Calculated properties

Q: What does r2SCAN give for Fe14CoGa (Cmmm)?
A: The calculated Eg is 0.00 eV.

Task: estimate the r2SCAN result for orthorhombic BaB2Se6 (Cmce).
Answer: calculated Eg 2.05 eV

Task: estimate the HSE06 result for tetragonal ordered Mg0.25Hg0.5Zn0.25Te (I-4).
Answer: calculated Eg 1.33 eV

Task: estimate the HSE06 result for rhombohedral NaBS2 (R-3c).
Answer: calculated Eg 3.49 eV

Task: estimate the HSE06+D3 result for CuTaS3 (Pnma).
Answer: calculated Eg 1.15 eV
Measurements on CuTaS3 (Pnma) find a band gap of 1.24 eV (photoluminescence).

Q: What does r2SCAN give for orthorhombic CuRh2Pr2 (Cmce) (remark: 4f levels left out)?
A: The calculated Eg is 0.00 eV.

Task: estimate the r2SCAN+rVV10 result for monoclinic BeCd2Te3 (Cc).
Answer: calculated Eg 1.87 eV

Q: What does r2SCAN give for orthorhombic Ho3SiS2 (Immm) (remark: 4f levels left out)?
A: The calculated Eg is 0.00 eV.